At the DFT-HSE06 level, RbKLiAs (P21/m) shows an elastic-constant Debye temperature T_D of 184.9 K.
According to vdW-DF3-opt1, CsBeAs (P6_3/mmc, No. 194) has a bulk elastic modulus of 40 GPa.
According to GFN1-xTB (tight binding), wurtzite InN (shear strain of +4.5% between the [1-100] and [0001] directions) has an E(ε) − E(0) of 2.527 meV atom⁻¹ and a σ_shear of 1.031 GPa.
According to rev-vdW-DF2, Ag2FeSnS4 (Fmm2, No. 42) has a highest spin magnetic moment among all atomic sites of 3.014 μB.
At the GAM level, Li2LaAlO4 (I-42m, No. 121) shows a lowest q = 0 optical phonon frequency ν_opt (minus sign if imaginary) of 140.0 cm^-1, an average high-frequency dielectric constant of 3.720, a n_avg (long-wavelength limit, mean over directions) of 1.929 and a birefringence (n_e − n_o) of 0.022.
According to DFT-HSE06, ordered Hf0.8Zr0.2 (I4/m, No. 87) (in the Sc4Zr lattice) has a computed E_g of 0.00 eV.
According to PET-MAD-S 1.6 (machine-learned potential), RbSnScF6 (P1, No. 1) (remark: doubtful) has a lowest q = 0 optical phonon frequency ν_opt (minus sign if imaginary) of 50.63 cm^-1.
At the DFT-PBEsol level, Zr4Al (I4/m, No. 87) (remark: doubtful) shows a basal-plane ρ_e-ph at 300 K of 121.7 μΩ-cm, a c-axis resistivity due to electron-phonon scattering at 300 K of 88.96 μΩ-cm, an electron-phonon coupling constant λ of 1.323 and an electronic mean free path at T = 300 K of 1.260 nm.
At the DFT-r2SCAN level, Na2TlInCl4 (P2/m, No. 10) (in the Na2TlInBr4 lattice) shows an average nearest-neighbor distance ⟨d_NN⟩ of 3.084 Å and an average Cl-site bond length (6 nearest neighbors) of 3.162 Å.
According to vdW-DF3-opt2, InGaTe (P3m1) (+2% uniaxial strain along [0001]) has a cell volume per atom of 28.0 Å³ per atom.
At the PET-OMAD-S (machine-learned potential) level, GaAl3B2As6 (P3m1) shows an E_f of -0.10 eV per atom.
At the DFT (LDA) level, Mg2NiPd (Fm-3m) shows an E_f of -0.42 eV per atom.
At the DFT-PBEsol level, LaHfNbO6 (P-31c) (-1% biaxial strain in the (0001) plane) shows a lowest q = 0 optical phonon frequency ν_opt (minus sign if imaginary) of 64.14 cm^-1, an average high-frequency dielectric constant of 4.710, a n_avg (long-wavelength limit, mean over directions) of 2.170 and a birefringence (n_e − n_o) of -0.181.
According to DFT-HSE06, Mg3STe2 (Imm2, No. 44) has a computed E_g of 2.81 eV.
According to DFT-r2SCAN, BaMg2Sb2 (P-3m1, No. 164) has a lowest q = 0 optical phonon frequency ν_opt (minus sign if imaginary) of 72.05 cm^-1, an average lattice thermal conductivity at 300 K of 7.088 W/(m K), a phonon thermal conductivity perpendicular to the c-axis at 300 K of 7.293 W/(m K), a c-axis lattice thermal conductivity at 300 K of 6.677 W/(m K) and a Tr(κ_L)/3 at 300 K with zero isotopic mass variance of 7.235 W/(m K).
At the PET-OMat-S (machine-learned potential) level, Rh7Al (Fm-3m) shows a longitudinal sound speed in the polycrystalline material of 5.929 km/s, a shear sound speed (polycrystalline) of 3.319 km/s and an elastic-constant Debye temperature T_D of 456.7 K.
According to DFT-HSE06, MgSn2 (C2/m, No. 12) (in the InSn2 lattice) has a computed E_g of 0.00 eV.
According to DFT (LDA), Sn2PbSi5 (P-42m, No. 111) ([001] axis strained uniaxially by -2.25%) has a lowest q = 0 optical phonon frequency ν_opt (minus sign if imaginary) of 57.75 cm^-1.
According to WC, ZnAl2Te4 (P4/nbm, No. 125) has a computed E_g of 0.00 eV.
At the MS0 level, Pd3Al (P63/mmc) shows a cell volume per atom of 14.2 Å³ per atom.
At the vdW-DF2 level, K2HgSiSe4 (I-42m, No. 121) shows a directional harmonic mean hole mass ⟨1/m_h*⟩⁻¹ of 1.388 m0, an arithmetic mean of the Voigt and Reuss shear moduli of 9.35 GPa, a Hill-averaged Young's modulus of 24.53 GPa, a C11 of 35.19 GPa and a C12 of 14.39 GPa.
At the AM05 level, fluorite CeO2 ([110] axis strained uniaxially by +2.4%) shows a computed direct band gap of 1.980 eV. As measured, unstrained CeO2 (cubic fluorite, Fm-3m) has a smallest direct gap of 3.27 eV (powder, UV-vis absorption).
According to PBEsol+SOC, Ni10SnGe (C2/m) has a total magnetic moment per atom of 0.13 μB/atom.
At the DFT-PBEsol level, Mg2CdHg4Se7 (R3m) shows an E_f of -0.54 eV per atom.